## TaVPt2Se8 (P-1, no. 2)
rVV10 results
average volume per atom: 22.7 Å³/atom

## Hf2Ti4PdSb (Pm)
r²SCAN results
average volume per atom: 18.1 Å³/atom

## Cs2GeCl5Br (I4mm, no. 107)
r²SCAN results
average volume per atom: 31.4 Å³/atom

## Ag5F4Cl (I4/m, no. 87)
PET-MAD-S 1.6 (machine-learned potential) results
average volume per atom: 15.8 Å³/atom

## ScCo2Sn (Pm-3m, no. 221)
LDA results
remark: doubtful
average volume per atom: 14.0 Å³/atom
experiment: ScCo2Sn (Fm-3m): volume 14.81 Å³/atom (diffraction)

## Ag2In2GaSn3 (C222, no. 21)
PBEsol results
average volume per atom: 22.5 Å³/atom

## HfMn2AsP (I4mm)
MACE-MPA-0 (machine-learned potential) results
remark: doubtful: it relaxed to a cell whose proportions differ from the given one's by over 8%
average volume per atom: 14.2 Å³/atom

## Sn3GeO8 (Immm), -2.4% biaxial strain in the (001) plane
PBEsol results
average volume per atom: 11.1 Å³/atom

## SrAg4Sn (F-43m, no. 216)
PET-OMat-S (machine-learned potential) results
average volume per atom: 22.3 Å³/atom

## beta-zirconium monosilicide (Cmcm, no. 63), [100] axis strained uniaxially by +0.75%
r²SCAN results
average volume per atom: 17.7 Å³/atom
experiment: unstrained ZrSi (Cmcm): volume 17.49 Å³/atom (diffraction)

## Rb2CuAuI6 (I4/mmm)
HSE06 results
average volume per atom: 41.8 Å³/atom

## PtSbSe (P3m1, no. 156)
MS-PBEl results
average volume per atom: 21.8 Å³/atom

## Ni5Cu3In4 (P3m1, no. 156), P = 16 GPa
CHGNet 0.3.0 (machine-learned potential) results
average volume per atom: 13.1 Å³/atom

## ScTa5 (Cm), at 1 GPa
PBEsol results
average volume per atom: 18.3 Å³/atom

## Cd2Hg2STe3 (P3m1, no. 156)
r²SCAN results
average volume per atom: 32.9 Å³/atom

## LiRuC2O6 (R-3)
HSE06 results
average volume per atom: 9.3 Å³/atom

## silver(II) hexafluoroantimonate (P-1, no. 2)
r2SCAN+D3(BJ) results
average volume per atom: 14.1 Å³/atom
experiment: volume 14.65 Å³/atom (diffraction)

## NiCu2 (C2/m, no. 12), P = 16 GPa
EAM (force field) results
average volume per atom: 10.5 Å³/atom

## In2Al4P3Sb3 (P3m1, no. 156), under biaxial strain of -2% in the (0001) plane
PBEsol results
average volume per atom: 25.4 Å³/atom

## SiGeO4 (P21/c)
MACE-MPA-0 (machine-learned potential) results
average volume per atom: 8.9 Å³/atom

## orthorhombic TiPd martensite
LDA results
average volume per atom: 14.7 Å³/atom
experiment: TiPd (Pm-3m): volume 16.08 Å³/atom (diffraction)

## Zr3CP (Cmcm, no. 63)
r²SCAN results
average volume per atom: 16.7 Å³/atom

## ordered Hg0.25Cd0.75Te (R3m, no. 160)
PBEsol results
average volume per atom: 34.3 Å³/atom

## MnFeIr2Co2In2 (P-4m2, no. 115), P-4m2 ordering, 67% unlike pairs
r²SCAN results
average volume per atom: 14.7 Å³/atom

## FePt2Ni (Pmmm, no. 47)
HISS results
average volume per atom: 13.9 Å³/atom

## Zr3Ru2Pt (P4/mmm, no. 123), under biaxial strain of +1% in the (001) plane
PBEsol results
average volume per atom: 17.4 Å³/atom

## tetragonal strontium stannate, [110] axis strained uniaxially by -2.4%
r²SCAN results
average volume per atom: 13.2 Å³/atom
experiment: unstrained SrSnO3 (Pnma): volume 13.07 Å³/atom (diffraction)

## Mg4Nb2O9 (P63/m, no. 176)
MACE-MPA-0+D3(BJ) (machine-learned potential) results
average volume per atom: 11.3 Å³/atom
experiment: Mg4Nb2O9 (P-3c1): volume 10.79 Å³/atom (diffraction)

## La2Ir3RhGe4 (P-4m2)
r²SCAN results
average volume per atom: 18.7 Å³/atom

## RuIr2Si2 (P-3m1, no. 164)
LDA results
average volume per atom: 13.8 Å³/atom

## gray arsenic (R-3m, no. 166), [1-100] axis strained uniaxially by +2%
PET-OMAD-S+D3(BJ) (machine-learned potential) results
remark: doubtful: it relaxed to a cell whose proportions differ from the given one's by over 8%
average volume per atom: 19.8 Å³/atom
experiment: unstrained As (R-3m): volume 21.53 Å³/atom (diffraction)

## Be2Si2PAs3 (C2, no. 5)
TPSS results
average volume per atom: 18.6 Å³/atom